Crystal; Symmetry; System; Method; Remark; Result; expt.
Ga₂Al₂SiO₈; C2/m; -; r2SCAN; -; formation energy per atom -2.70 eV/atom; -
Co₂NiSi₆; I4/mmm; -; GFN1-xTB (tight binding); -; lowest zone-center optical phonon frequency (negative if imaginary) 47.59 cm-1; -
PbNbO3; Pm-3m; -; MACE-MPA-0 (machine-learned potential); -; "GH 46.56 GPa; Hill-averaged Young's modulus 128.3 GPa; elastic constant C11 269.0 GPa; elastic constant C12 129.0 GPa; elastic constant C44 35.23 GPa; Poisson's ratio (Hill) 0.378"; -
ScTaSbP; P-6m2; -2.4% uniaxial strain along [1-100]; PBEsol; -; calculated band gap 0.00 eV; -
MoReSe4; P-6m2; at 3 GPa; PBE+D3(BJ); -; volume change -4.644 %; -
K₃NbO₈; I4̄2m; -; PBEsol; -; "lowest zone-center optical phonon frequency (negative if imaginary) 29.05 cm-1; ⟨ε∞⟩ 2.818; orientationally averaged refractive index in the long-wavelength limit 1.679; optical anisotropy Δn (ne − no) 0.001"; -
Mo2CoS4; C2/m; -1.5% biaxial strain in the (010) plane; MACE-MPA-0 (machine-learned potential); -; "E_strained − E_unstrained 4.475 meV per atom; mean in-plane stress σ∥ (positive = tensile) -3.145 GPa"; -
LiC; Immm; -; PBEsol; -; "cell parameter a 3.573 Å; b-axis lattice constant 4.808 Å; cell parameter along the c axis 5.307 Å; ρ_calc 1.381 g/cc; ⟨dNN⟩ 1.719 Å; shortest C–neighbor distance in the first coordination shell 1.259 Å"; a = 3.652, b = 4.831, c = 5.434 Å (diffraction, on the paper's own axes), density = 1.3 g/cm³ (orthorhombic)
GaAlP₂; P4̄m2; (001) biaxial strain, ε = +0.5%; revPBE; -; hole effective mass (harmonic mean over directions) 0.277 m_0; -
Bi₈Te₉; R3̄m; (0001) biaxial strain, ε = +2%; r2SCAN+D3(BJ); -; "E_strained − E_unstrained 5.591 meV per atom; mean in-plane stress σ∥ (positive = tensile) 1.264 GPa"; -
MgZnGa₄O₈; F4̄3m; -; PBE; -; "cell parameter a 8.460 Å; ρ_calc 5.446 g/cc; ⟨dNN⟩ 2.004 Å"; -
GaB5P6; Cm; -; MACE-MPA-0 (machine-learned potential); -; bulk modulus K 128 GPa; -
anatase (titania); -; under uniaxial strain of +1% in the [110] direction; Buckingham (force field); without LO-TO splitting; highest phonon wavenumber at q = 0 (without LO–TO splitting) 821 cm-1; unstrained TiO2 (anatase, I41/amd): highest zone-centre phonon = 639 cm⁻¹ (powder, Raman)
In₂GaAl₂P₅; Cm; (010) biaxial strain, ε = -3%; PBE; -; "maximum distance from P to its first-shell neighbors 2.529 Å; (010) out-of-plane strain 2.085 %"; -
GeSi7; P-4m2; -2% biaxial strain in the (001) plane; PBE; -; "cell parameter a 3.819 Å; cell parameter along the c axis 11.17 Å; ρ_calc 2.744 g/cc; ⟨dNN⟩ 2.360 Å; shortest Si–neighbor distance in the first coordination shell 2.353 Å; maximum distance from Si to its first-shell neighbors 2.394 Å"; -
CrPCl; -; sheet, +2% uniaxial strain in its plane, at right angles to a shortest lattice vector; PBEsol; -; calculated band gap 0.70 eV; -